ordered GaTe0.5Se0.5 (#186), +0.8% biaxial strain in the (0001) plane | rev-vdW-DF2 | volume 28.2 Å³ per atom
C14H4Se12 (#2) | rVV10 | volume 17.3 Å³ per atom
B2 InY (Pm-3m) | PET-MAD-S 1.6 (machine-learned potential) | volume 26.5 Å³ per atom [experiment: volume 27.65 Å³/atom (diffraction)]
C26H18N4Ni (#36) | rVV10 | volume 9.2 Å³ per atom [experiment: volume 9.38 Å³/atom (150 K, diffraction)]
S2Se2Sn5Te (#160) | MACE-MPA-0 (machine-learned potential) | volume 27.6 Å³ per atom
Au3Cu (Pm-3m), -1% biaxial strain in the (111) plane | PBEsol | volume 15.8 Å³ per atom [experiment: unstrained Au3Cu (Pm-3m): volume 15.58 Å³/atom (diffraction)]
As2SnZn (#40) | PET-OMAD-S (machine-learned potential) | volume 25.0 Å³ per atom [experiment: As2SnZn (I-42d): volume 25.04 Å³/atom (diffraction)]
HINa2 (#123) | LDA | volume 25.6 Å³ per atom
Co2Pb5 (#166) | MACE-MPA-0 (machine-learned potential) | volume 25.2 Å³ per atom
TiIrO3 (R-3m) | PET-OMat-S (machine-learned potential) | volume 11.4 Å³ per atom
ordered Sn0.25Si0.75S2 (#5) | N12 | volume 23.6 Å³ per atom
Cd2SnSe3S (Cc) | PET-OMAD-S (machine-learned potential) | volume 27.5 Å³ per atom
Bi2Mg4N (#139) | LAK | volume 21.1 Å³ per atom
CaCu5-type LaNi5 | PBEsol | volume 13.7 Å³ per atom [experiment: volume 14.46 Å³/atom (diffraction)]
Ba2PdRhSn4 (#38), -3% biaxial strain in the (100) plane | SevenNet-0 (machine-learned potential) (remark: doubtful: it relaxed to a cell whose proportions differ from the given one's by over 8%) | volume 27.0 Å³ per atom
Pt5Ni2Ge4 (P3m1) | PBEsol | volume 15.2 Å³ per atom
C15b LaMgNi4 | PBEsol | volume 14.5 Å³ per atom
Hg2MgSTe2 (#156) | PBEsol | volume 30.5 Å³ per atom
Al3Co2Cu (#123), +0.75% biaxial strain in the (100) plane | AM05 | volume 11.9 Å³ per atom
Ga3Y (#221), -3% biaxial strain in the (001) plane | LDA | volume 17.3 Å³ per atom
Au2SnSb (P4/mmm), -0.8% uniaxial strain along [110] | r²SCAN | volume 23.0 Å³ per atom
Bi2MgPb (#123) | MS-B86bl | volume 28.8 Å³ per atom
Al3Cu3Ru (#160) | PET-MAD-S 1.6 (machine-learned potential) | volume 13.4 Å³ per atom
La4FeCuCo2Ge8 (Cm), at 5 GPa | SevenNet-0 (machine-learned potential) | volume 18.8 Å³ per atom
Y3Ru2In (P4/mmm) | HSE06 | volume 21.8 Å³ per atom
LaRuGe2 (P21/m) | MACE-MPA-0 (machine-learned potential) | volume 20.9 Å³ per atom
ordered Al0.5Ga0.5Se (#8) | r2SCAN+D3(BJ) | volume 24.8 Å³ per atom
C2GeMn4Sc2Si (#38) | r2SCAN+rVV10 | volume 13.0 Å³ per atom
CClN (Pmmn), at 4.5 GPa | PBEsol+D3(BJ) | volume 14.7 Å³ per atom [experiment: CClN (Pmmn) at ambient pressure: volume 21.63 Å³/atom (diffraction)]
Rb2S4SeTe (#1), -1.2% uniaxial strain along [001] | r²SCAN | volume 31.6 Å³ per atom
CdPb3Se2Te2 (#166) | r²SCAN | volume 30.2 Å³ per atom
CdPbSn2Te4 (#65) | N12 | volume 31.0 Å³ per atom